{"compound": "CePdSn", "space_group": "F-43m, no. 216", "method": "DFT-LDA", "volume [Å³ per atom]": 23.6, "measured": "CePdSn (Pnma): volume = 23.61 Å³/atom (diffraction)"}
{"compound": "Al2NP", "space_group": "P3m1, no. 156", "system": "(10-10) plane strained biaxially by +2.4%", "method": "GGA-PBEsol", "volume [Å³ per atom]": 15.4}
{"compound": "alpha-NiS", "space_group": "P63/mmc", "system": "+1.2% biaxial strain in the (0001) plane", "method": "DFT-LDA", "volume [Å³ per atom]": 12.5, "measured": "unstrained NiS (P63/mmc): volume = 13.71 Å³/atom (300 K, diffraction)"}
{"compound": "Cs2AgYCl6", "space_group": "P4/mmm, no. 123", "method": "GGA-PBEsol", "volume [Å³ per atom]": 30.8}